DFT results

## GeSi3 in R3m, no. 160, +2.4% (0001) biaxial strain
PBEsol results
strain perpendicular to the (0001) plane: -0.996 %

## CdSiO3 (cadmium metasilicate) in C2/m, no. 12
SevenNet-0 (machine-learned potential) results
cell volume per atom: 11.0 A^3/atom
experimental value: CdSiO3 (P21/c): volume = 12.62 Å³/atom (293 K, diffraction)

## ThGe2 (thorium digermanide) in I41/amd, no. 141
SevenNet-0 (machine-learned potential) results
cell volume per atom: 23.2 A^3/atom

## InAlPSb in Pmm2, no. 25, +1.5% (010) biaxial strain
r2SCAN results
first-shell In bond distance (max.): 2.792 Å
strain perpendicular to the (010) plane: -0.897 %

## CdZnO2 in R3m, no. 160, external pressure of 2 GPa
PBEsol results
a-axis length: 3.343 Å
lattice parameter c: 16.97 Å
ρ_calc: 6.363 g/cm³
⟨dNN⟩: 2.007 Å
min. O–1NN distance: 1.928 Å
first-shell O bond distance (max.): 2.179 Å

## LiBaNiF6 in P-31c, no. 163
PBE+U results
cell volume per atom: 15.0 A^3/atom

## Ir3Co7 in P3m1, no. 156
PET-OMat-S (machine-learned potential) results
cell volume per atom: 12.3 A^3/atom

## AuNiB in Pmn21, no. 31
WC results
remark: without LO-TO splitting
highest Γ-point phonon frequency: 590 1/cm

## HfTiSe2Te2 in P3m1, no. 156, -0.5% (0001) biaxial strain
PBE+D3(BJ) results
cell volume per atom: 24.5 A^3/atom

## TiNbO4 in P-4m2, no. 115, external pressure of 6 GPa
HSE06 results
highest spin moment of any atom: 0.580 μ_B

## cubic perovskite barium stannate, starting from the R3m structure
PBEsol results
remark: doubtful
mean electronic dielectric constant ε∞: 5.117
experimental value: electronic permittivity = 4.3 (cubic perovskite, single crystal, 300 K, spectroscopic ellipsometry)

## Cu2SbNi3O8 in P63mc, no. 186
PBE+U results
highest spin moment of any atom: 1.670 μ_B

## NbP (niobium phosphide) in I41md, no. 109
PBE results
cell volume per atom: 16.0 A^3/atom

## Nb4TaC2N3 in P-6m2, no. 187
PET-OMat-S (machine-learned potential) results
lowest optical phonon frequency at Γ (imaginary shown as negative): 83.56 1/cm

## GeBiSbS4 in R3m, no. 160, at the lattice parameters of GeBiSbSe4
LDA results
remark: doubtful
density of states N(E) averaged over approximately EF ± 0.2 eV: 0.094 states/eV per atom

## ZrI4 (zirconium tetraiodide) in P-43m, no. 215
mBJ results
remark: doubtful
hole effective mass (harmonic mean over directions): 1.526 m_0

## Ga5NP3As in Imm2, no. 44
r2SCAN results
electron band mass: 0.12 m_0

## wurtzite indium nitride in P63mc, no. 186
GFN1-xTB (tight binding) results
Hill shear modulus: 28.52 GPa
Hill-averaged Young's modulus: 76.13 GPa
single-crystal elastic constant C11: 118.5 GPa
single-crystal elastic constant C12: 56.90 GPa
single-crystal elastic constant C13: 52.31 GPa
single-crystal elastic constant C33: 130.5 GPa
experimental value: C12 = 104 GPa (wurtzite, 300 K); InN (P63mc): C11 = 225 GPa (film, grazing-incidence inelastic x-ray scattering), C13 = 108 GPa (film, grazing-incidence inelastic x-ray scattering), C33 = 265 GPa (film, grazing-incidence inelastic x-ray scattering)

## NaLiNb2S6 in R32, no. 155
SevenNet-0 (machine-learned potential) results
enthalpy of formation: -0.84 eV atom⁻¹

## NaSnIBr2 in P4/mmm
HSE06@PBE results
computed min. direct gap: 0.580 eV

## LiBaGaP2 in I-4m2, no. 119
PBE results
computed min. direct gap: 0.563 eV

## CaSnO2 in P4mm, no. 99
PBEsol results
ρ_calc: 4.529 g/cm³
⟨dNN⟩: 2.191 Å
a-axis length: 3.922 Å
lattice parameter c: 4.548 Å
average of the 4 shortest interatomic distances from the Ca site: 2.241 Å

## CeNi5 in P6/mmm, no. 191, at 12 GPa, starting from the P6/mmm structure
r2SCAN results
net magnetic moment μ: 0.17 μ_B/atom

## TcO2 in I41/amd
PBEsol results
enthalpy of formation: -1.25 eV atom⁻¹
experimental value: TcO2 (P21/c): formation enthalpy = -434.3 kJ/mol (298 K)

## La3Mg in Pm-3m
r²SCAN+D3(BJ) results
remark: doubtful
density of states N(E) averaged over approximately EF ± 0.2 eV: 1.131 states/eV per atom

## PbTiO3 (lead titanate) in P4mm, no. 99
PBEsol results
ΔE relative to Pm-3m: -14.04 meV atom⁻¹

## cubic zirconium oxysulfide
r2SCAN results
electron band mass: 0.96 m_0

## tetragonal spinel lithium zinc niobate in P4322, no. 95
PBE results
ρ_calc: 4.759 g/cm³
⟨dNN⟩: 1.934 Å
a-axis length: 6.094 Å
lattice parameter c: 8.616 Å
average of the 6 shortest interatomic distances from the Zn site: 2.131 Å
experimental value: a = 6.082, c = 8.403 Å (spinel)

## InGa2Sb3 in P3m1, no. 156
LDA results
Hill shear modulus: 25.80 GPa
Hill-averaged Young's modulus: 66.21 GPa
single-crystal elastic constant C11: 87.48 GPa
single-crystal elastic constant C12: 32.96 GPa
single-crystal elastic constant C13: 30.58 GPa
single-crystal elastic constant C33: 95.31 GPa

## Ga6Al2TeSe7 in P3m1, no. 156, external pressure of 2 GPa
PBE+D3(BJ) results
computed min. direct gap: 0.666 eV

## Hf4TiN5 in C2/m, no. 12
PET-OMAD-S (machine-learned potential) results
enthalpy of formation: -1.93 eV atom⁻¹

## InSc3O6 in Cm, no. 8
PBEsol results
computed min. direct gap: 3.663 eV